Computed values

As measured, PbSe (Fm-3m) has a volume of 28.45 Å³/atom (120 K, diffraction). At the DFT (PBEsol) level, rock-salt PbSe (Fm-3m) shows an average volume per atom of 28.4 Å³ per atom.